[GGA-PBEsol] wurtzite cadmium monosulfide [P6_3mc, hexagonal], +2% (10-10) biaxial strain, out-of-plane dimension fixed (remark: without LO-TO splitting): highest zone-center phonon = 278 cm-1 [observed: CdS (F-43m): highest zone-centre phonon 246 cm⁻¹ (film, 4.1 nm, 100 K, in situ resonant Raman)]
[PBE+D3(BJ)] PtTe [Fm-3m, cubic]: density = 12.85 g/cm³, mean distance to the nearest neighbour = 2.753 Å, lattice constant a = 5.505 Å, shortest distance from Pt to another atom = 2.753 Å
[GGA-PBEsol] InGaAlP3 [P3m1], +1.5% biaxial strain in the (11-20) plane: electron effective mass = 0.11 m_e
[LDA] tetragonal titanium(II) hydride, -1.6% equibiaxial strain in (001): calculated band gap = 0.00 eV [observed: unstrained TiH2 (phase not stated): band gap 0 eV (a metal, no gap)]